{"formula": "Pb4Sn3Ge", "sg": "P-43m", "xc": "r²SCAN", "volume [Å³ per atom]": 36.9}
{"formula": "TaVRu2", "sg": "P4/mmm", "xc": "PBEsol", "volume [Å³ per atom]": 14.3}
{"formula": "Y2ScAlO6", "sg": "R-3", "xc": "SevenNet-l3i5 (machine-learned potential)", "volume [Å³ per atom]": 11.7}
{"formula": "NbAg", "sg": "P4/nmm", "case": "+1% biaxial strain in the (001) plane", "xc": "PBEsol", "volume [Å³ per atom]": 17.5}
{"formula": "tetragonal NaAgO", "sg": "P4/mmm", "measured": "NaAgO (I-4m2): volume 17.37 Å³/atom (diffraction)", "xc": "PBE", "volume [Å³ per atom]": 16.3}
{"formula": "orthorhombic Ni2NbTaSi4", "sg": "Pmmm", "case": "external pressure of 2.5 GPa", "xc": "PET-OMat-S (machine-learned potential)", "volume [Å³ per atom]": 13.7}
{"formula": "B2 AlRu", "sg": "Pm-3m", "measured": "volume 13.39 Å³/atom (diffraction)", "xc": "TPSS", "volume [Å³ per atom]": 13.4}
{"formula": "monoclinic VTi3B4", "sg": "Pm", "case": "biaxially strained by +1% in the (001) plane", "xc": "PET-MAD-S 1.6 (machine-learned potential)", "volume [Å³ per atom]": 10.4}
{"formula": "B2 CoFe", "sg": "Pm-3m", "measured": "volume 11.66 Å³/atom (diffraction)", "xc": "revTPSS", "volume [Å³ per atom]": 11.1}
{"formula": "LiZnP", "sg": "F-43m", "case": "+0.5% uniaxial strain along [001]", "measured": "unstrained LiZnP (F-43m): volume 16.08 Å³/atom (diffraction)", "xc": "PET-OMat-S (machine-learned potential)", "volume [Å³ per atom]": 15.9}
{"formula": "orthorhombic Hg2Cd2SeSTe2", "sg": "Pmm2", "xc": "PBE+D4", "volume [Å³ per atom]": 31.2}
{"formula": "NbMoN2", "sg": "P3m1", "case": "at 4 GPa", "xc": "PBEsol", "volume [Å³ per atom]": 12.1}
{"formula": "tetragonal SnZrSrPbO6", "sg": "P4/mmm", "xc": "SevenNet-0 (machine-learned potential)", "volume [Å³ per atom]": 14.4}
{"formula": "cubic AuMn", "sg": "Pm-3m", "xc": "PET-OMat-S (machine-learned potential)", "remark": "not the ground state", "volume [Å³ per atom]": 16.6}
{"formula": "tetragonal AlBi2Pd3I2", "sg": "I-4m2", "xc": "PBE+D3(BJ)", "volume [Å³ per atom]": 24.5}
{"formula": "BaSrHf2O6", "sg": "Cmmm", "xc": "PBE", "volume [Å³ per atom]": 14.5}
{"formula": "tetragonal Sn4O5", "sg": "I4/m", "xc": "PBE", "volume [Å³ per atom]": 16.7}
{"formula": "tetragonal zirconium(IV) sulfide (ZrS2)", "sg": "P4_2/nmc", "xc": "SevenNet-0+D3(BJ) (machine-learned potential)", "remark": "doubtful", "volume [Å³ per atom]": 20.1}
{"formula": "tetragonal VTi2C3", "sg": "I4/mmm", "xc": "MACE-MPA-0 (machine-learned potential)", "volume [Å³ per atom]": 9.8}
{"formula": "W4MoN5", "sg": "P-6m2", "xc": "PET-OMat-S (machine-learned potential)", "volume [Å³ per atom]": 10.3}
{"formula": "trigonal MoHfSi2C4", "sg": "P3m1", "case": "biaxially strained by -2% in the (0001) plane", "xc": "PET-OMat-S (machine-learned potential)", "volume [Å³ per atom]": 12.1}
{"formula": "monoclinic NbTaO5", "sg": "Pm", "case": "biaxially strained by +1.6% in the (001) plane", "xc": "r²SCAN", "volume [Å³ per atom]": 14.1}
{"formula": "Pd2Si", "sg": "P63/mmc", "case": "at 16 GPa", "measured": "Pd2Si (P-62m) at ambient pressure: volume 13.94 Å³/atom (diffraction)", "xc": "PBE", "volume [Å³ per atom]": 13.4}
{"formula": "cubic strontium difluoride", "sg": "Fm-3m", "measured": "volume 15.54 Å³/atom (diffraction)", "xc": "PBEsol", "volume [Å³ per atom]": 16.0}